Computed values

Nb3Mo3Ir2 (R32)
functional: r²SCAN
heat of formation: -0.31 eV/atom

Ba5MgBi2Sb2 (Cm)
functional: HSE06
volume: 43.9 A^3/atom

NaSCN (Pnma)
functional: the RPA on the volume (on PBEsol's orbitals)
volume in the random-phase approximation: 18.66 A^3/atom
expt.: volume 19.36 Å³/atom (diffraction)

LiGd2VO6 (P21/c)
functional: PBE
theoretical density: 6.84 g/cm³
ΔE vs. competing phases: 101 meV per atom
atomization energy per atom: 6.21 eV/atom

NaFeCl4 (P212121)
functional: r2SCAN+U+rVV10 fit to orders
width of the magnon spectrum from mapping the energies of magnetic orders onto a spin model: 2 meV
Weiss temperature θ from a fit to spin-configuration energies: -11 K
magnon speed from a fit to the energies of magnetic configurations: 0.8 km/s

Al3RhO6 (P-1)
functional: r2SCAN+rVV10
calculated band gap: 2.37 eV

CsBi (P21/c)
functional: HSE06
calculated direct band gap: 0.83 eV
calculated band gap in the presence of spin-orbit coupling: 0.55 eV

AgBe2AlTe4 (I-4)
functional: HSE06
calculated band gap: 2.32 eV

Na3MnSe4 (I-43m)
functional: r²SCAN
net magnetic moment μ: 0.00 μ_B/atom

CuBS2 (C222)
functional: r2SCANh
heat of formation: -0.44 eV/atom

Ba2CuOsO6 (I4/mmm)
functional: r²SCAN
heat of formation: -1.95 eV/atom

KAuO2 (Cmcm)
functional: PBE
volume: 20.6 A^3/atom
expt.: KAuO2 (Pmmm): volume 15.75 Å³/atom (diffraction)

SbSiSe3 (R-3)
functional: rev-vdW-DF2
net magnetic moment μ: 0.00 μ_B/atom

CdI2 (R3m)
functional: r2SCAN+rVV10
heat of formation: -0.71 eV/atom
expt.: CdI2 (phase not stated): formation enthalpy -203 kJ/mol (298 K)

CeB2C2 (P4/mbm)
functional: r²SCAN
modulus of rigidity (G): 121 GPa
tensile modulus: 288 GPa

ScZnAsS (P63mc)
functional: r²SCAN
volume: 20.5 A^3/atom

Na2CoTcO4 (P2/m)
functional: r2SCAN+U
heat of formation: -1.73 eV/atom

Rb2CuC3 (R3m)
functional: HSE06
volume: 28.7 A^3/atom

Fe2SbTe3 (Pm)
functional: r²SCAN
volume: 21.4 A^3/atom

Gd2MoO4N (C2/m)
functional: PBE
theoretical density: 7.32 g/cm³
atomization energy per atom: 6.48 eV/atom

Cs2HgSe2 (Pbam)
functional: r2SCAN+rVV10
net magnetic moment μ: 0.00 μ_B/atom

LiCaBi (P-62m)
functional: r2SCAN+rVV10
volume: 26.1 A^3/atom

Ba5Sb3 (I4/mcm)
functional: r²SCAN
volume: 41.6 A^3/atom

NbS4 (P-1)
functional: HSEsol
volume: 25.0 A^3/atom